r2SCAN gives Ir₃Y₂Si₅ in Ibam, #72 an average volume per atom of 16 Å³ per atom.
r2SCAN predicts that Mn₂Na₃SbO₆ in C2/m, #12 has a ρ of 4.70 g/cc, a decomposition energy (negative if stable) of 43 meV per atom and a cohesive energy Ec of 4.32 eV/atom.
r2SCAN gives FeMgSrH₅ in I4/mmm, #139 a total magnetic moment per atom of 0.0 Bohr magnetons per atom.
r2SCAN gives V₂ZnO₆ in I4/mmm, #139 an average volume per atom of 27 Å³ per atom. Experiment gives V2ZnO6 (C2) a volume of 11.07 Å³/atom (diffraction).
HSE06 gives LuPrSe₃ in Cmcm, #63 (remark: 4f levels left out) a theoretical minimum direct band gap of 1.51 eV.
r2SCAN+U gives NiAg₃F₆ in P2₁/c, #14 a theoretical band gap Eg of 0.3 eV.
r2SCAN gives Zn₂Ni₂B in C2/m, #12 an E_form of -0.2 eV/atom.
r2SCAN gives Ni₄CoTh in Cmmm, #65 a total magnetic moment per atom of 0.4 Bohr magnetons per atom.
r2SCAN+rVV10 gives SnK₂GeF₆ in Pm, #6 a ρ of 3.50 g/cc, a decomposition energy (negative if stable) of 51 meV per atom and a cohesive energy Ec of 4.14 eV/atom.
r2SCAN gives PbMgC₂O₆ in R3̄, #148 a ρ of 5.02 g/cc, a decomposition energy (negative if stable) of -2 meV per atom and a cohesive energy Ec of 5.53 eV/atom.
PBE predicts that Ir₃Hf₄ in I4̄3d, #220 has a total magnetic moment per atom of 0.0 Bohr magnetons per atom.
r2SCAN gives HfGeO4 in I41/a a total magnetic moment per atom of 0.0 Bohr magnetons per atom.